PET-OMat-S (machine-learned potential) run on laurite (ruthenium disulfide) finished: V/N = 15.0 Å³/atom [observed: volume 14.72 Å³/atom (diffraction)]
MACE-MPA-0 (machine-learned potential) run on NiSe₂ (nickel diselenide) [Pa-3, no. 205] finished: V/N = 17.3 Å³/atom [observed: volume 17.67 Å³/atom (diffraction)]
SevenNet-0 (machine-learned potential) run on BaPbSn₂O₆ [P4/mmm, no. 123], +0.5% uniaxial strain along [001] finished: E(ε) − E(0) = 0.240 meV per atom, σ_uniaxial (tensile > 0) = 1.066 GPa
RPBE run on CoCuSbP [P3m1], -1% biaxial strain in the (11-20) plane finished: calculated energy gap = 0.00 eV
PET-OMAD-S (machine-learned potential) run on LiAsSe₂ [P4/mmm, no. 123] finished: structural energy difference relative to the Cc form = 81.91 meV per atom
DFT (LDA) run on GaTe, sheet, -2% biaxial strain in its plane finished: calculated energy gap = 1.50 eV
DFT-PBEsol run on Li₂MnCl₄ [Cmmm, no. 65] finished: V/N = 19.1 Å³/atom
DFT-PBEsol run on tetragonal yttrium phosphate (remark: doubtful: it includes the strain energy of another functional's geometry) finished: E_f = -3.09 eV/atom
rSCAN run on rocksalt lead telluride [Fm-3m, no. 225] finished: V/N = 34.8 Å³/atom [observed: volume 33.61 Å³/atom (298 K, diffraction)]
DFT-PBEsol run on ordered Hf₀.₅Zr₀.₅As₂ [Pmn2₁, no. 31], +3% biaxial strain in the (100) plane finished: density of states N(E) averaged over approximately EF ± 0.4 eV = 0.182 states/eV per atom
PET-OMat-S (machine-learned potential) run on PdNiSi₂ [Pmc2₁, no. 26] finished: V/N = 13.5 Å³/atom
PBE0@PBE run on ordered In₀.₅Ga₀.₅YN₂ [P-42m, no. 111], +0.75% biaxial strain in the (100) plane finished: calculated smallest direct gap = 2.216 eV